Calculated properties

GGA-PBE gives In$_2$PSb (R3m) (at 1 GPa) an a-axis length of 4.416 Å, a length of lattice vector c of 21.76 Å, a density ρ of 5.182 g/cm^3, a mean distance to the closest neighbouring atom of 2.641 Å and a Sb-site bond length averaged over the 4 nearest neighbours of 2.794 Å.
GGA-PBEsol predicts that Al$_2$Ga (P-3m1) (+1.2% biaxial strain in the (0001) plane) (remark: doubtful) has a length of lattice vector c of 6.918 Å, a minimum distance from Ga to its nearest neighbors of 2.861 Å, a d$_{max}$ from Ga to its first coordination shell of 2.898 Å and an ε$_{zz}$ (z normal to the (0001) plane) of -1.681 %.
GGA-PBEsol predicts that beta-Mn2V2O7 (C2/m) has a largest on-site spin moment of 3.700 μB. Experiment gives Mn2V2O7 (alpha, triclinic, P-1) an ordered moment of 5.19 μB (single crystal, for Mn, 4 K, single-crystal neutron diffraction refinement).
GGA-PBEsol gives TaNbW2 (C2/m) (C2/m order with 67% unlike pairs) an enthalpy of formation of -0.06 eV per atom.
GGA-PBE predicts that Au2CuIn (P4/mmm) has a min. optical phonon freq. at Γ (imag. as negative) of 41.06 cm⁻¹.
LAK gives CdSe$_6$SnW$_6$ (P-6) (remark: doubtful: it includes the strain energy of another functional's geometry) an enthalpy of formation of -0.12 eV per atom.
GGA-PBE predicts that CsLiTa2O6 (Amm2) has a mean atomic volume of 13.7 Å³/atom.
SevenNet-l3i5 (machine-learned potential) gives Al$_2$CaGa$_2$ (C2/m) (remark: without LO-TO splitting) a maximum zone-center phonon frequency (no LO-TO splitting) of 364 cm⁻¹.
GFN1-xTB (tight binding) gives Sn2Si3Ge5 (I-4m2) (+3% biaxial strain in the (100) plane) an energy relative to the unstrained structure of 17.02 meV per atom and a ⟨σ$_∥$⟩ (tension positive) of 3.429 GPa.
SevenNet-l3i5 (machine-learned potential) gives Ge$_2$LuMgY (Cmmm) a min. optical phonon freq. at Γ (imag. as negative) of 61.49 cm⁻¹.
MACE-MPA-0 (machine-learned potential) predicts that CuPt-ordered AsGa$_2$P (+1.5% uniaxial strain along [0001]) has a min. optical phonon freq. at Γ (imag. as negative) of 75.50 cm⁻¹.
DFT-LDA predicts that MnZn3 (R-3m) (remark: not the ground state) has a mean density of states in a window of roughly ±0.2 eV centred on E$_F$ of 0.743 states/eV per atom, an avg. Fermi velocity v$_F$ of 3.314 10⁵ m/s, a spin polarisation of the electronic states near the Fermi level of 11.96 % and a largest on-site spin moment of 1.484 μB. Measurements on MnZn3 (α) find an ordered moment of 2.5 μB (for Mn, neutron diffraction).
r2SCAN+D3(BJ) predicts that 2H-tin disulfide (+4.5% shear strain between [11-20] and [1-100]) has a calculated VBM–CBM gap of 1.53 eV. When unstrained SnS2 (CdI2 type, P-3m1) is measured, the band gap is 2.22 eV (single crystal, 300 K, indirect, allowed transitions, optical absorption).
PET-OMAD-S (machine-learned potential) gives HfN$_3$NbZr (P-3m1) a mean atomic volume of 11.2 Å³/atom.
GGA-PBEsol gives La$_8$N$_4$Se$_3$Te$_3$ (Pm) an electron effective mass of 0.69 mₑ.
GGA-PBEsol predicts that a sheet of FeOCl (iron oxychloride) (remark: not the ground state) has an enthalpy of formation of -0.96 eV per atom.
DFT-LDA predicts that Hf$_2$IrNi (P4/mmm) has a mean density of states in a window of roughly ±0.2 eV centred on E$_F$ of 0.814 states/eV per atom and an avg. Fermi velocity v$_F$ of 3.603 10⁵ m/s.
revPBE+D3(BJ) gives L10 AuCu (P4/mmm) (-1% biaxial strain in the (001) plane) a mean density of states in a window of roughly ±0.2 eV centred on E$_F$ of 0.315 states/eV per atom and an avg. Fermi velocity v$_F$ of 11.00 10⁵ m/s.
PBE0@PBE gives AsGaP$_2$Se$_6$ (R3) a calculated VBM–CBM gap of 1.65 eV.
r²SCAN gives CdSe (P63mc) (on the lattice of CdS) a calculated VBM–CBM gap of 1.39 eV. As measured, unstrained CdSe (P63mc) has a band gap of 1.74 eV (300 K).
GGA-PBE gives FeNO$_2$Sr (P4/mmm) an a-axis length of 3.995 Å, a length of lattice vector c of 3.617 Å, a density ρ of 5.449 g/cm^3 and a mean distance to the closest neighbouring atom of 2.061 Å.
DFT-LDA predicts that MnFe7 (P2/m) (remark: doubtful: it includes the strain energy of another functional's geometry) has an enthalpy of formation of 0.10 eV per atom.
GGA-PBEsol predicts that BrClK$_2$O$_6$ (R3m) (+2.4% uniaxial strain along [1-100]) has an electron effective mass of 0.98 mₑ.
rev-vdW-DF2 gives 2H-tungsten ditelluride (+1.5% biaxial strain in the (0001) plane) a mean atomic volume of 26.0 Å³/atom.
PBE0 gives Ge$_{15}$Si (Pm) a calculated VBM–CBM gap of 1.31 eV.
GW (G₀W₀@PBE) predicts that Ga$_2$SeTe (P3m1) has a calculated minimum direct energy gap of 1.212 eV. As measured, GaTe0.5Se0.5 (alloy, monoclinic, C2/m) has a band gap of 1.8 eV (nanostructure, photoluminescence).
GFN1-xTB (tight binding) gives Co$_3$NiSi$_4$ (R3) (+1% biaxial strain in the (11-20) plane) an energy relative to the unstrained structure of 1.609 meV per atom and a ⟨σ$_∥$⟩ (tension positive) of 2.103 GPa.
SevenNet-l3i5 (machine-learned potential) gives AgCuIrRu (P4mm) an elastic modulus C$_{44}$ of 70.45 GPa, a Poisson's ratio (Hill) of 0.349, an aggregate compressional wave velocity V$_P$ of 4.629 km/s, a transverse elastic wave velocity in the polycrystal of 2.227 km/s and an elastic Debye temperature θ$_D$ of 303.6 K.
r²SCAN gives Al$_3$AsIn$_3$Sb$_5$ (Pmm2) an a-axis length of 4.436 Å, a b of 4.451 Å, a length of lattice vector c of 18.83 Å, a density ρ of 4.954 g/cm^3, a mean distance to the closest neighbouring atom of 2.680 Å and a minimum distance from Sb to its nearest neighbors of 2.674 Å.
MACE-MPA-0 (machine-learned potential) predicts that HfVS4 (P-4m2) (remark: doubtful) has a bulk modulus B of 102 GPa.
r²SCAN predicts that Ba$_3$O$_9$Sn$_2$Ti (P4/mmm) (-0.8% biaxial strain in the (100) plane) has an electron effective mass of 0.74 mₑ.
GGA-PBEsol predicts that Ni2AlSb (P4mm) has a mean density of states in a window of roughly ±0.2 eV centred on E$_F$ of 0.425 states/eV per atom and an avg. Fermi velocity v$_F$ of 4.875 10⁵ m/s.